First-principles data

Task: estimate the r2SCAN result for Ta2CrRh (P4/mmm).
Answer: interband ε2 (3 eV) 19 and interband ε2 (5 eV) 13

Task: estimate the r²SCAN with spin–orbit coupling result for Sc4N2S3 (C2/m, monoclinic).
Answer: valence spin splitting 0.00 meV, valence spin splitting coefficient α 0.00 eV Å, conduction spin splitting 0.00 meV and conduction spin splitting coefficient α 0.00 eV Å

Q: What does r²SCAN shifted to the HSE06 gap give for Sr2AlVO6 (Fm-3m)?
A: The refractive index at long wavelengths is 2.33, the electronic permittivity is 5.45, the refractive index at 589 nm is 2.53, the onset of direct absorption at 1 per μm is 2.75 eV, the calculated onset above band gap is 0.18 eV and the onset of direct absorption at 10 per μm is 3.24 eV.

Task: estimate the r2SCAN result for Ni5Al3 (Cmmm, orthorhombic).
Answer: energy of formation -0.56 eV per atom

Task: estimate the r2SCAN result for Ba2Sr2Mg (I4/mmm, tetragonal) (remark: metallic, and in good metals electrons carry most of the heat).
Answer: bulk over shear modulus 1.65, longitudinal sound speed 2.75 km/s, transverse sound speed 1.59 km/s, mean sound speed 1.77 km/s, Debye temperature 140 K and minimum lattice thermal conductivity 0.23 W/(m K)

Q: What does r2SCAN give for VW4Si10 (I4/mmm, tetragonal)?
A: The mean Bader basin volume (V) is 9.8 Å³, the mean Bader basin volume (W) is 15.1 Å³ and the mean Bader basin volume (Si) is 12.8 Å³.

Task: estimate the r²SCAN+rVV10 result for C18H14Cl2N2Pd (C2/c, monoclinic).
Answer: nearest neighbours (H–C) 1.08 Å, nearest neighbours (N–C) 1.32 Å, nearest neighbours (C–C) 1.37 Å, nearest neighbours (N–Pd) 2.02 Å and nearest neighbours (Pd–Cl) 2.31 Å

Q: What does r2SCAN give for Ba3Ag2In4 (C2/m, monoclinic)?
A: The interband ε2 (3 eV) is 11 and the interband ε2 (5 eV) is 3.7.

Q: What does r²SCAN+U give for K2CoCl4F2 (C2/m, monoclinic)?
A: The largest spin moment within a sphere is 1.16 μB.

Q: What does r2SCAN give for Sc4CCl6 (Pbam, orthorhombic)?
A: The states at the Fermi level per eV per atom of its element (Sc 3d) is 0.89, the states at the Fermi level per eV per atom of its element (C 2p) is 0.031 and the states at the Fermi level per eV per atom of its element (Cl 3p) is 0.037.

Q: What does r2SCAN give for Nb3BAs (Cmcm, orthorhombic)?
A: The elastic constant (C11) is 325 GPa, the elastic constant (C12) is 146 GPa, the elastic constant (C13) is 130 GPa, the elastic constant (C22) is 231 GPa, the elastic constant (C23) is 171 GPa and the elastic constant (C33) is 368 GPa.

Q: What does r²SCAN+U give for hexagonal cerous oxide?
A: The bulk modulus is 126 GPa.
Experimentally, it has a bulk modulus of 111 GPa (powder, high-pressure X-ray diffraction).

Q: What does r²SCAN+rVV10 give for La6CBi2N (Fm-3m, cubic)?
A: The absorption of a small sphere in water (400 to 700 nm) is 16 μm²/μm³ and the absorption of a small sphere in water (700 to 1350 nm) is 12 μm²/μm³.

Q: What does r2SCAN give for Zr2Mo4C3As3 (C2/c, monoclinic)?
A: The plasma frequency is 2.55 eV, the rms Fermi velocity is 2.86 ×10⁵ m/s, the resistivity times mean free path is 23.1 ×10⁻¹⁶ Ω m², the lowest plasma frequency is 2.16 eV, the highest plasma frequency is 2.97 eV and the resistivity times mean free path along best axis is 18.4 ×10⁻¹⁶ Ω m².

Task: estimate the HSE06 result for SrBiAuSe3 (P2_1/m, monoclinic).
Answer: calculated band gap 0.00 eV

Q: What does r2SCAN give for Zr3Ga7 (C2/m, monoclinic)?
A: The permittivity at 633 nm (ε1) is 5.4 and the permittivity at 633 nm (ε2) is 25.

Task: estimate the r2SCAN result for MgPd4Pt3 (C2/m, monoclinic).
Answer: width of hyperbolic range 0.00 eV and mean interband ε2 from 800 to 2500 nm 63

Q: What does r²SCAN shifted to the HSE06 gap give for Ba(BF4)F (Amm2, orthorhombic)?
A: The refractive index at 589 nm (along a) is 1.45, the refractive index at 589 nm (along b) is 1.47 and the refractive index at 589 nm (along c) is 1.46.

Q: What does r2SCAN give for Zr3InN (Pmmm, orthorhombic)?
A: The field gradient Vzz (In) is 13.3 ×10²¹ V/m², the field gradient's asymmetry (In) is 0.17, the quadrupole coupling size (In) is 249 MHz, the highest NQR line (In) is 41.3 MHz, the field gradient Vzz (N) is -2.56 ×10²¹ V/m² and the field gradient's asymmetry (N) is 0.29.

Q: What does r2SCAN give for the Mössbauer hyperfine parameters of 119Sn in In9Sn2Bi (P4/mmm, tetragonal)?
A: The isomer shift against CaSnO3 or SnO2 (Sn) is 2.86 mm/s and the quadrupole splitting (Sn) is 0.08 mm/s.

Q: What does r2SCAN give for BaMg2Cu (Cmcm, orthorhombic)?
A: The field gradient Vzz (Ba) is 4.18 ×10²¹ V/m², the field gradient's asymmetry (Ba) is 0.40, the quadrupole coupling size (Ba) is 23.8 MHz, the highest NQR line (Ba) is 12.2 MHz, the field gradient Vzz (Mg) is 1.11 ×10²¹ V/m² and the field gradient's asymmetry (Mg) is 0.56.

Task: estimate the r²SCAN+rVV10 result for CsCaAsS4 (P21/m).
Answer: mean electron mass 0.96 electron masses

Q: What does r2SCAN give for Nb3Ag (Cmmm, orthorhombic)?
A: The bulk modulus is 156 GPa.

Task: estimate the r2SCAN result for TbIr2Ge2 (P4/nmm, tetragonal).
Answer: mean Bader basin volume (Tb) 16.4 Å³, mean Bader basin volume (Ir) 21.9 Å³ and mean Bader basin volume (Ge) 14.2 Å³